Calculated properties

- CdZn4Se5 in I-4m2, on the lattice of MgZn4Se5: GGA-PBEsol calculated bandgap 1.05 eV [measured: Cd0.2Zn0.8Se (alloy, zincblende, F-43m): band gap 2.37 eV (film, 300 K, spectroscopic ellipsometry)]
- MgHg₄Se₂Te₃ in I4̄m2: HISS calculated bandgap 0.57 eV
- Mg2PtZn in P4/mmm: TM calculated bandgap 0.00 eV
- RbGaGe in P6₃/mmc, lattice fixed to that of KGaGe: HSE calculated bandgap 0.65 eV
- RhGaS in Pmn21, -1% uniaxial strain along [010]: PBEsol+DMFT calculated bandgap 0.38 eV
- Hf₃ZrNb₂N₆ in P6̄m2: HSE calculated bandgap 0.00 eV
- Cu₂ZnGeSeS₃ in Cm: HSE calculated bandgap 1.46 eV
- diantimony pentoxide in Fdd2, +1% biaxial strain parallel to (001): CAM-B3LYP+SOC calculated bandgap 5.54 eV [measured: Sb2O5 (phase not stated): band gap 3.0 eV (anodic passive film on the metal)]